* GeC [R-3m], on the lattice of SiC: PBE (remark: without LO-TO splitting) ω_max(Γ) 1047 cm-1
* BiSbTe3 [R3m], +3% shear strain between [11-20] and [1-100]: PBE+D3(BJ) strain-induced change in total energy 2.707 meV atom⁻¹, shear stress component 0.876 GPa
* tungsten disulphide (WS2) [P6_3/mmc], under 1 GPa pressure: GFN1-xTB (tight binding) V/N 16.8 Å3/atom; vs lab value: WS2 (P63/mmc) at ambient pressure: volume = 17.68 Å³/atom (diffraction)
* α-Fe2O3 [R-3c], +3% biaxial strain in the (0001) plane: r2SCAN (remark: doubtful: the run may have ended in a false, metastable or unconverged electronic or spin state) electron band mass 3.84 m_e
* TaNbAs2 [Pm]: r2SCAN formation energy from the elements -0.14 eV/atom
* TiMoN2 [P-3m1]: PBEsol+SOC density of states N(E) averaged over approximately EF ± 0.2 eV 0.270 states/eV per atom, Fermi-surface average of vF 3.626 10⁵ m/s
* SiGeN2O [P2_1], ε_biax = +1% in the (100) plane: PBE (remark: doubtful) hole effective mass (harmonic mean over directions) 5.812 m_e
* BiVSe4 [P-6m2]: LDA net spin moment 0.14 μB per atom
* defect chalcopyrite cadmium aluminum selenide [I-4], ε_biax = +2.4% in the (001) plane, all other strains zero: PBEsol strain-induced change in total energy 6.237 meV atom⁻¹, mean in-plane stress σ∥ (positive = tensile) 1.667 GPa
* BST 50/50 (BaSrTi2O6) [P4/mmm], +0.75% uniaxial strain parallel to [001]: PBE strain-induced change in total energy 0.472 meV atom⁻¹, stress along the uniaxial loading direction (positive for tension) 1.751 GPa
* W4S7Se [P3m1], +3.6% shear strain between [1-100] and [0001]: PBE0@PBE (remark: doubtful: the k-points may have missed a band edge, or a crossing of bands) calculated electronic band gap 1.85 eV
* SrZrN2 [P4/nmm], under 20 GPa pressure: r2SCAN calculated electronic band gap 1.55 eV
* Na4PtPdF12 [R-3m]: PET-MAD-S 1.6 (machine-learned potential) V/N 13.2 Å3/atom
* ScBN2 [Pmm2]: optB88-vdW (remark: doubtful: it includes the strain energy of another functional's geometry) formation energy from the elements -1.02 eV/atom
* TaNbSe8 [P422]: revPBE V/N 23.8 Å3/atom
* Mg4SnSiO8 [C2/m]: MACE-MPA-0 (machine-learned potential) lowest zone-center optical phonon frequency (negative if imaginary) 136.5 cm-1